- MgAgAs-type ScAuSn: WC average volume per atom 22.2 Å3/atom; vs observed: volume 22.04 Å³/atom (diffraction)
- MgCdSe₂ (space group P3m1): PBEsol formation energy from the elements -0.89 eV atom⁻¹
- Cs₃BrCl₂ (space group P3̄m1): PBEsol transverse sound velocity v_t of the polycrystalline aggregate 1.515 km s⁻¹, Debye temperature derived from elastic moduli 152.8 K
- CsSnP (space group P4/nmm): r2SCAN formation energy from the elements -0.12 eV atom⁻¹